First-principles data

Nb2W2Mo3 (space group R3m), at 5 GPa; PET-OMat-S (machine-learned potential); volume per atom 16.7 A^3/atom
ScGe2SbSe5 (space group P3m1); DFT (LDA); electron effective mass 0.58 m₀
monoclinic ordered AlP0.125As0.875 (space group Pm); DFT (PBE); mean bond length between the Al site and its 4 nearest neighbours 2.470 angstrom
trigonal ordered WS1.5Se0.5 (space group P3m1); GW (G0W0 from PBE); theoretical energy band gap 1.26 eV
rhombohedral CuScTe2 (space group R-3m); PET-OMAD-S (machine-learned potential); volume per atom 23.2 A^3/atom
orthorhombic ordered Mn3Ga0.5Al0.5 (space group Cmmm); DFT (PBEsol); lattice parameter along the a axis 5.271 angstrom; b-axis length 6.875 angstrom; c-axis length 5.272 angstrom; ρ_calc 7.411 g/cc; average nearest-neighbor distance ⟨dNN⟩ 2.535 angstrom; shortest bond length from Ga to its first coordination sphere 2.534 angstrom
FePt (space group Pm-3m); DFT (PBEsol) (remark: not the ground state); net spin moment 1.69 μB per atom; vs experiment: FePt (P4/mmm): net moment = 1.7 μB/atom
monoclinic H2CdSnO4 (space group Pm); DFT (PBEsol); electron effective mass 0.24 m₀